DFT-r2SCAN predicts that cadmium fluoride (CdF2) [No. 136] has a volume of 15 Å³ per atom. Experimentally, CdF2 (Fm-3m) has a volume of 13.03 Å³/atom (diffraction).
r²SCAN+U predicts that NaCuO2 [Pnma] has a shear modulus of 39 GPa and a Young's modulus of 98 GPa.
an optimally tuned hybrid (PBE-based) gives Cs3TaNb2O6F6 [No. 7] a tuned share of exact exchange at short range of 25.1 % and a spread of the Wannier function that it's tuned on of 1.10 Å².
a model fitted to full electron-phonon transport (PBEsol, on bands fitted to HSE06's) gives ZnPtS2 [No. 131] (carriers: both) a best power factor with electrons, as a mean over directions, by a model fitted to full matrix elements of 28 μW/(cm K²).
DFT-r2SCAN predicts that Ba3Lu4O9 [No. 146] has a shear modulus of 58 GPa and a Young's modulus of 149 GPa.
r²SCAN+rVV10 gives Li3Ti4Pt4In3Sn [No. 160] a density of 9.78 g/cm³, an energy above competing phases of 9 meV/atom and a cohesive energy of 4.80 eV/atom.
DFT-r2SCAN gives Fe3S [No. 129] (remark: the magnetic order is undecided) a net magnetic moment of 2.0 μB per atom.
DFT-r2SCAN gives CuGeSi3As3 [No. 160] a shear modulus of 48 GPa and a Young's modulus of 121 GPa.